| Compound | Space group | Case | Theory | Remark | Result | measured |
|---|---|---|---|---|---|---|
| hexagonal NbP | No. 187 | - | PBE | - | volume 16 Å³/atom | - |
| PbGe3 | P3m1 | - | PET-OMAD-S (machine-learned potential) | without LO-TO splitting | highest zone-center phonon frequency 240 cm-1 | - |
| orthorhombic LaAs3O9 | No. 20 | lattice parameters set to LaP3O9 values | PBEsol | - | mean electron effective mass 0.60 m_e | - |
| ZrSnTe4 | - | sheet, -0.8% biaxial strain in its plane | PBEsol | - | density of states within about 0.2 eV of the Fermi level 0.328 states/eV per atom; energy relative to the unstrained cell 1.201 meV/atom; mean in-plane stress, positive in tension -0.486 N/m | - |
| orthorhombic WSnSe4 | No. 31 | under an applied pressure of 2 GPa | LDA | - | density of states within about 0.4 eV of the Fermi level 0.432 states/eV per atom | - |
| B1 NaCl | - | lattice parameters set to AgCl values | MACE-MPA-0 (machine-learned potential) | without LO-TO splitting | highest zone-center phonon frequency 165 cm-1 | NaCl (Fm-3m): highest zone-centre phonon 164 cm⁻¹ (film, far-infrared transmission) |
| cubic Sb | No. 221 | - | PBE | - | lattice constant a 3.116 Å; density 6.686 g/cm³; mean distance to the nearest neighbour 3.116 Å | a = 3.16 Å (diffraction); Sb (α, R-3m): density 6684 kg/m³, or 6.684 g/cm³ (293 K) |
| trigonal SrGaGeH | No. 156 | +2% biaxial strain parallel to (10-10), zero out-of-plane strain | HSE06@PBE | - | calculated smallest direct gap 0.663 eV | - |
| tetragonal MgSnO2 | No. 99 | - | LDA | - | volume 16 Å³/atom | - |
| NbW3S8 | P-6m2 | - | PBEsol | - | density of states within about 0.4 eV of the Fermi level 0.186 states/eV per atom | - |
| orthorhombic CdHgSSe | No. 25 | +3.6% (001) biaxial strain | vdW-DF-cx | - | energy relative to the unstrained cell 6.784 meV/atom; mean in-plane stress, positive in tension 1.048 GPa | - |
| monoclinic ZrSnHf2Si2O12 | No. 5 | -3% uniaxial strain parallel to [010] | LDA | - | longest distance from Sn to its first shell of neighbours 1.916 Å; mean transverse strain 1.351 % | - |
| cubic ZrSn3C4 | No. 215 | ε = +1.5% along [001], all other strain components zero | PBEsol | - | calculated smallest direct gap 1.989 eV | - |
| rhombohedral Cd3Pr | No. 166 | +2% (0001) biaxial strain | PBE | - | density of states within about 0.4 eV of the Fermi level 1.662 states/eV per atom; largest spin moment on one atom 2.157 μB | - |
| orthorhombic Ti3Hf2C2N3 | No. 44 | +2% biaxial strain parallel to (001), zero out-of-plane strain | PBE | - | density of states within about 0.2 eV of the Fermi level 0.356 states/eV per atom; energy relative to the unstrained cell 15.73 meV/atom; mean in-plane stress, positive in tension 11.52 GPa | - |
| monoclinic GaAl2N3 | No. 8 | -3.6% uniaxial strain parallel to [100] | PBE | - | hole mass (harmonic mean over directions) 0.631 m_e; energy relative to the unstrained cell 13.24 meV/atom; uniaxial stress, positive in tension -10.59 GPa | - |